Computed values

Calculations on tetragonal AlBAs2 (P-4m2) with DFT-HSE06 yield a calculated smallest direct gap of 1.306 eV.
Calculations on CaO (-3% equibiaxial strain in (111), other strain components zero) with DFT-HSE06 yield a calculated smallest direct gap of 5.595 eV. Experiment gives unstrained CaO (NaCl type, Fm-3m) a smallest direct gap of 6.88 eV (single crystal, 2 K, direct gap at X point).
With DFT-HSE06, we obtain for rhombohedral BiKSe2 (R3m) (at p = 4.5 GPa) a calculated smallest direct gap of 2.073 eV. In experiments on BiKSe2 (alloy, Fm-3m) at ambient pressure, the band gap is 0.84 eV (diffuse reflectance).
Calculations on monoclinic BiSbGeO5 (Cm) (+1.6% [001] uniaxial strain) with DFT-HSE06 yield a calculated smallest direct gap of 3.553 eV, an energy relative to the unstrained cell of 1.305 meV/atom and a uniaxial stress, positive in tension of 1.764 GPa.
With DFT-HSE06, we obtain for trigonal Al5InP3Sb3 (P3m1) a calculated smallest direct gap of 0.304 eV, a hole mass (harmonic mean over directions) of 0.237 m_e, a shear modulus (Hill average) of 37.02 GPa, a Young's modulus (Hill average) of 93.46 GPa, an elastic constant C11 of 118.5 GPa and an elastic constant C12 of 39.18 GPa.
With GW (G0W0@HSE06), we obtain for CsZnBiF6 (P312) a calculated smallest direct gap of 8.177 eV.
With rVV10, we obtain for monoclinic SbScSe2Te (Cm) a calculated smallest direct gap of 0.745 eV.
Calculations on orthorhombic SnNaBr3 (Cmc21) with LC-ωPBE yield a calculated smallest direct gap of 7.589 eV.
Calculations on B8 BaO (+2.4% [1-100] uniaxial strain) with PBEsol+D3(BJ)+SOC yield a calculated smallest direct gap of 2.344 eV. In experiments on unstrained BaO (NaCl type, Fm-3m), the smallest direct gap is 3.98 eV (single crystal, 2 K, direct gap at X point).
With PBE0, we obtain for wurtzite BeO (P63mc) a calculated smallest direct gap of 10.28 eV. As measured, it has a band gap of 10.6 eV (wurtzite).
Calculations on CaSc2ZrO6 (R3) (at 7.5 GPa) with HSE03 yield a calculated smallest direct gap of 6.015 eV.
Calculations on cubic perovskite YbCsCl3 (+1.6% [110] uniaxial strain) with r2SCANh yield a calculated smallest direct gap of 2.254 eV.